| Formula | Symmetry | System | Method | Remark | Result | observed |
|---|---|---|---|---|---|---|
| Ti2Sn2TeS3Se4 | P1 | - | r2SCANh | doubtful: it includes the strain energy of another functional's geometry | mixing energy relative to TiSnS₂Se₂ and TiSnTe₂Se₂ in the C2 structure 4.202 meV atom⁻¹ | - |
| monoclinic calcium pyroantimonate | C2/m | - | DFT-PBEsol | - | electron effective mass 0.47 mₑ | - |
| tetragonal MgAg₂TiSe₄ | I4̄ | - | DFT-HSE06 | - | mean atomic volume 26.2 Å³/atom | - |
| Tl2FBr | R-3m | - | DFT (LDA) | doubtful: it includes the strain energy of another functional's geometry | formation energy from the elements -1.28 eV/atom | - |
| 4H-copper | - | - | MEAM (force field) | - | mean atomic volume 11.8 Å³/atom | Cu (Fm-3m): volume 11.49 Å³/atom (180 K, diffraction) |
| cubic Ti₃AlC | Pm3̄m | +1.2% (001) biaxial strain | DFT-r2SCAN | - | density ρ 4.113 g/cc; mean nearest-neighbor separation 2.264 Å; d_min(C–first shell) 2.073 Å; first-shell C bond distance (max.) 2.109 Å; out-of-plane strain ε⊥ for the (001) orientation -0.513 % | - |
| monoclinic MgCdZn₂TeSe₃ | Cm | shear strain of +2.25% between the [010] and [001] directions | DFT-r2SCAN | - | lowest optical phonon frequency at Γ (imaginary shown as negative) 56.35 cm^-1; direction-averaged optical dielectric constant 6.126; n_avg (long-wavelength limit, mean over directions) 2.475 | - |
| hexagonal RuIr | P6̄m2 | - | DFT-r2SCAN | - | e-ph resistivity at 300 K (I ∥ ab) 8.923 micro-ohm cm; phonon-induced electrical resistivity in the c direction at 300 K 8.282 micro-ohm cm; dimensionless electron–phonon coupling λel-ph 0.473; electron mean free path λ (300 K) 6.520 nm | - |